Computed values

Ga2 La1 Ni1 in Cmmm, #65, +2.25% biaxial strain in the (001) plane by DFT-LDA → calculated band gap 0.00 eV
Ba3 Se1 Te2 in P-6m2, #187, P-6m2 order with 19% unlike pairs by DFT (PBE) → calculated band gap 1.61 eV
N8 Nb5 Ta2 V1 in P3m1, #156 by DFT (PBEsol) → calculated band gap 0.00 eV
Ba2 O6 Sn1 Ti1 in P4/mmm, #123, +3% uniaxial strain along [100] by GW (G0W0@PBE) → calculated band gap 2.78 eV
Ti3AlN in Pm-3m, -1.5% uniaxial strain along [110] by DFT (PBE) → calculated band gap 0.00 eV
Bi1 Cl6 Cu1 Rb2 in Fm-3m, #225 by HSE06 hybrid DFT → calculated band gap 2.00 eV
O1 S1 Zn2 in Cm, #8, +4.5% shear strain between [001] and [100] by WC → calculated band gap 1.18 eV [experiment: ZnO0.5S0.5 (alloy): band gap = 2.6 eV (films by pulsed laser deposition and ALD)]
ordered PbS0.75Te0.25 in P-1, #2 by rSCAN → calculated band gap 0.84 eV
Cl1 O3 Rb1 in P21/m, #11 by HSE06@PBE → calculated band gap 7.22 eV
HgZnTe2 in R3m by rev-vdW-DF2 → calculated band gap 0.00 eV
Ge1 Hf1 O6 Sr2 in Fm-3m, #225, on the lattice of Sr2HfSnO6 by DFT (PBEsol) → calculated band gap 3.25 eV
Al1 Ga2 Sb3 in Imm2, #44, +2% uniaxial strain along [100] by DFT-LDA (remark: doubtful: the gap is so narrow that the bands may be crossed or inverted) → calculated band gap 0.02 eV
Nb1 Si4 Ti1 in F222, #22 by DFT-LDA → calculated band gap 0.00 eV
B2 nickel monoaluminide, on the lattice of NiMn by DFT (PBE) → calculated band gap 0.00 eV [experiment: unstrained NiAl (CsCl structure, Pm-3m): band gap = 0 eV (metallic, no gap)]
C in Fd-3m by rSCAN → calculated band gap 4.38 eV [experiment: band gap = 5.6 eV (diamond, 300 K)]
Ni2 Pd1 Pt1 Si4 in Pm, #6, +2.4% biaxial strain in the (100) plane by DFT (PBEsol) → calculated band gap 0.00 eV
Co3PdSi8 in Pmmm by revPBE → calculated band gap 0.00 eV
Pb3STe2 in I4/mmm, -2.4% uniaxial strain along [001] by HSE06@PBE → calculated band gap 0.44 eV
wurtzite gallium arsenide by HSE06 hybrid DFT → calculated band gap 1.02 eV [experiment: GaAs (cubic, F-43m): band gap = 1.35 eV]
Pd2 Pt3 in R-3m, #166 by DFT (PBEsol) → calculated band gap 0.00 eV
N3 Sc2 Y1 in P-3m1, #164 by HSEsol → calculated band gap 0.86 eV
lead scandium tantalate (Pb2ScTaO6) in Fm-3m, #225, on the lattice of Pb2TlTaO6 by DFT (PBE) → calculated band gap 2.34 eV
Al2B2N3P in Pmm2, at 2 GPa by HSE06@PBE → calculated band gap 2.18 eV
C2 Mg2 O3 S3 in C2, #5 by DFT (PBE) → calculated band gap 2.48 eV
Mo2S3Se in P3m1, +3.6% uniaxial strain along [1-100] by r2SCAN meta-GGA → calculated band gap 0.57 eV [experiment: Mo2S3Se (alloy, P63/mmc): optical gap = 1.79 eV (1 layer, photoluminescence)]
O4 Sn3 Zn1 in Pmm2, #25, -2.25% biaxial strain in the (001) plane by HSE06@PBE → calculated band gap 0.60 eV
cubic perovskite YAlO3 in Pm-3m by PBEsol0 → calculated band gap 5.02 eV
Cd1 Cl6 Cs2 Hg1 in Fm-3m, #225 by DFT (PBE) → calculated band gap 0.48 eV
CdCl2-type nickel chloride, at 3 GPa by DFT-LDA → calculated band gap 0.49 eV [experiment: NiCl2 (R-3m) at ambient pressure: band gap = 4.7 eV]
lithium calcium silicate (Li2CaSiO4) in I-42m, #121 by PBE0@PBE → calculated band gap 7.99 eV
cubic perovskite lanthanum aluminate by HSE06@PBE → calculated band gap 5.11 eV [experiment: LaAlO3 (amorphous): band gap = 5.6 eV]
Al5 As2 P1 Sb2 in R3m, #160 by DFT (PBEsol) → calculated band gap 0.54 eV